First-principles data

DFT (LDA) run on Ba2ZnSi2O7 (space group C2/c) (remark: of the electrons alone, at long wavelengths) finished: real part of the refractive index = 1.80, birefringence = 0.0275
r²SCAN+D4 run on cubanite (CuFe₂S₃) finished: bulk modulus B0 = 72 GPa; vs measured: bulk modulus 55.3 GPa (cubanite, single crystal, isothermal, pressure derivative assumed 4, static compression)
revPBE+D3 run on Sc₂Al (space group P6₃/mmc) finished: cell volume per atom = 20.1 Å3/atom
PBE+D3 run on Cs2HgSe2 (space group Pbam) finished: lattice parameter a = 8.258 Å, lattice constant b = 10.359 Å, unit cell dimension c = 4.753 Å; vs measured: a = 8.185, b = 10.33, c = 4.711 Å (single crystal, 100 K, single-crystal X-ray diffraction, on the paper's own axes)